- GeO2 (C2/m), [001] axis strained uniaxially by +0.5%: DFT (PBEsol) V/N 21.5 A^3/atom [experiment: unstrained GeO2 (P42/mnm): volume = 9.22 Å³/atom (diffraction)]
- δ-WN, [0001] axis strained uniaxially by +1.5%: HSE06 hybrid DFT V/N 10.1 A^3/atom [experiment: unstrained WN (P-6m2): volume = 10.23 Å³/atom (diffraction)]